PBEsol run on AuNa3 [I4/mmm, No. 139] finished: volume = 24 Å^3/atom
PBEsol run on Y3Al4Ge2 [P-62m, No. 189] finished: volume = 20 Å^3/atom
HSE06 run on sodium gallate [R-3m, No. 166], +1% biaxial strain in the (0001) plane finished: volume = 10 Å^3/atom [lab value: unstrained NaGaO2 (Pna21): volume 13.12 Å³/atom (diffraction)]
PBEsol run on HfTi2Re [Immm, No. 71] finished: N(E) within ~0.2 eV of EF = 1.073 states/eV per atom, mean Fermi velocity ⟨vF⟩ = 2.911 10⁵ m/s, Hill shear modulus = 75.72 GPa, Hill-averaged Young's modulus = 194.4 GPa, VRH Poisson's ratio = 0.283, longitudinal wave speed cL in a polycrystal = 4.725 km/s
optPBE-vdW run on AgCuIn2Se4 [I-4, No. 82], +4.5% shear strain between [001] and [100] finished: lowest zone-centre optic mode frequency (negative when imaginary) = 34.24 cm⁻¹
PBEsol run on CdAlNO [Pmc2_1, No. 26], on the lattice of ZnAlNO (remark: without LO-TO splitting) finished: maximum zone-center phonon frequency (no LO-TO splitting) = 916 cm⁻¹
AM05 run on GaB4P5 [R3m, No. 160] finished: N(E) within ~0.2 eV of EF = 0.087 states/eV per atom
r²SCAN run on L21 ScNi2In finished: λ = 0.334, electronic MFP λe (T = 300 K) = 6.874 nm